DFT results

CuAg2Ni3O6 (space group C2/m) was studied in PBEsol, where its Cu–neighbour distance averaged over the 4 closest atoms equals 2.214 angstrom and its Ag–neighbour distance averaged over the 4 closest atoms equals 2.321 angstrom.
Within vdW-DF2, GaBa$_{2}$ (space group I4/mmm) is found to have a ΔE$_{f}$ of -0.33 eV atom⁻¹.
Within CAM-B3LYP, Ba$_{3}$GeO (space group Pm-3m) is found to have a theoretical electronic band gap of 1.95 eV. As measured, Ba3GeO (Pnma) has an optical gap of 0.58 eV (at an unstated temperature, by diffuse reflectance, on a polycrystal).
Within PBEsol, MgZnO2 (space group P-6m2) (+2.4% uniaxial strain along [1-100], other dimensions held) is found to have a strain energy of 3.533 meV per atom and a uniaxial stress σ (positive in tension) of 4.496 GPa.
Within HSE12s, hexagonal HgO ((11-20) plane strained biaxially by +1.5%) is found to have a theoretical electronic band gap of 2.71 eV. When unstrained HgO (Pnma) is measured, the band gap is 1.9 eV (powder).
Within PBE0-1/3, Cd2OSe (space group Pnma) is found to have a V/N of 20.2 Å3/atom.
Within rev-vdW-DF2, AlPtLi$_{2}$ (space group F-43m) is found to have an electronic DOS in a window of about ±0.2 eV centered on the Fermi energy of 0.344 states/eV per atom and an average v$_{F}$ of 8.495 10⁵ m/s.
Within PET-OMAD-S+D3(BJ) (machine-learned potential), Ga$_{2}$SeS (space group R3m) is found to have a V/N of 21.4 Å3/atom.
A15 GaV$_{3}$ was studied in PBEsol, where its lowest zone-center optical phonon frequency (negative if imaginary) equals 104.9 cm⁻¹.
Within HSE06, VTiCSi (space group Pmm2) is found to have a V/N of 12.4 Å3/atom.
ZnSiPSb (space group Cc) (+1.5% biaxial strain in the (001) plane) was studied in r2SCAN, where its a-axis lattice constant equals 8.218 angstrom, its unit-cell parameter b equals 8.223 angstrom, its lattice constant c equals 6.772 angstrom, its ρ equals 4.420 g/cm^3, its mean NN distance equals 2.383 angstrom and its shortest Si–X distance (X in the first shell) equals 2.287 angstrom.
Within PET-OMAD-S (machine-learned potential), MoWZrTa (space group F-43m) is found to have a ΔE$_{f}$ of 0.04 eV atom⁻¹.
ZnCaPN (space group P4/nmm) (using the CaNiPN cell parameters) was studied in revTPSS, where its electronic DOS in a window of about ±0.2 eV centered on the Fermi energy equals 0.188 states/eV per atom.
ZnAgAu$_{2}$ (space group P4/mmm) was studied in HISS, where its electronic DOS in a window of about ±0.2 eV centered on the Fermi energy equals 0.233 states/eV per atom and its average v$_{F}$ equals 12.43 10⁵ m/s.
FeNi3Al4 (space group P4/mmm) (+2.4% biaxial strain in the (100) plane) was studied in HSE06, where its lowest zone-center optical phonon frequency (negative if imaginary) equals 119.2 cm⁻¹.
BaS$_{3}$ (space group Aea2) (uniaxial [010] strain of +2.4%) was studied in PBEsol, where its lowest zone-center optical phonon frequency (negative if imaginary) equals 47.03 cm⁻¹.
CdCuAgSiTe$_{4}$ (space group I-4) was studied in LDA, where its theoretical E$_{g}$ (direct) equals 0.271 eV.
Within AM05, AlLaB$_{2}$O$_{6}$ (space group R-3) is found to have a direction-averaged hole mass m$_{h}$ (harmonic mean) of 2.534 m_0.
Within PET-OMat-S (machine-learned potential), Cr3Si-type RhNb$_{3}$ (uniaxial [110] strain of -0.5%) (remark: without LO-TO splitting) is found to have a maximum zone-center phonon frequency (no LO-TO splitting) of 295 cm⁻¹.
Within PET-OMat-S+D3(BJ) (machine-learned potential), CuMgKS$_{2}$ (space group P2/c) is found to have a V/N of 22.2 Å3/atom.
Within MACE-MPA-0 (machine-learned potential), ZnInNb$_{4}$C$_{2}$ (space group P-6m2) is found to have a single-crystal elastic constant C44 of 81.80 GPa, a polycrystalline Poisson's ratio ν (Hill average) of 0.287, a polycrystalline longitudinal sound velocity of 5.770 km/s, a polycrystalline transverse sound velocity of 3.152 km/s and an elastic Debye temperature θ$_{D}$ of 419.1 K.
Within vdW-DF2, pyrochlore Lu2Ge2O7 (space group Fd-3m) is found to have a V/N of 11.7 Å3/atom. Experiment gives Lu2Ge2O7 (P41212) a volume of 12.57 Å³/atom (diffraction).
K2LiIrCl6 (space group I4/m) (on the lattice of Rb2LiIrCl6) was studied in PBEsol (remark: without LO-TO splitting), where its maximum zone-center phonon frequency (no LO-TO splitting) equals 330 cm⁻¹.
Within PBEsol+U, CdBaOS (space group P6$_{3}$mc) is found to have a V/N of 23.1 Å3/atom.
Ni$_{6}$ZrSi$_{4}$ (space group P-6m2) was studied in r2SCAN, where its ΔE$_{f}$ equals -0.67 eV atom⁻¹.
MgSrBaAs$_{2}$ (space group Cmc2$_{1}$) was studied in MACE-MPA-0 (machine-learned potential), where its V/N equals 30.7 Å3/atom.
AgZrMg$_{4}$ (space group P4/mmm) was studied in PET-MAD-S 1.6 (machine-learned potential) (remark: without LO-TO splitting), where its maximum zone-center phonon frequency (no LO-TO splitting) equals 261 cm⁻¹.
ZrPtPdZn (space group Imm2) (on the lattice of ZrPtNiZn) was studied in TPSS, where its electronic DOS in a window of about ±0.2 eV centered on the Fermi energy equals 0.577 states/eV per atom and its average v$_{F}$ equals 4.692 10⁵ m/s.
Within PET-OMAD-S (machine-learned potential), MoTa$_{4}$ (space group C2/m) is found to have a bulk modulus B$_{0}$ of 189 GPa.
Within LDA, 1T-TiTe$_{2}$ (space group P-3m1) (uniaxial [1-100] strain of +1%) is found to have a V/N of 25.5 Å3/atom. Experimentally, unstrained TiTe2 (P-3m1) has a volume of 26.76 Å³/atom (diffraction).
Au$_{2}$RbCs$_{3}$P$_{2}$ (space group Pm) was studied in HSE06, where its lowest zone-center optical phonon frequency (negative if imaginary) equals 22.85 cm⁻¹.
Within SevenNet-0 (machine-learned potential), Cd$_{2}$ZnPd$_{6}$V$_{3}$ (space group Cmmm) (remark: doubtful: it relaxed to a cell whose proportions differ from the given one's by over 8%) is found to have a bulk modulus B$_{0}$ of 172 GPa.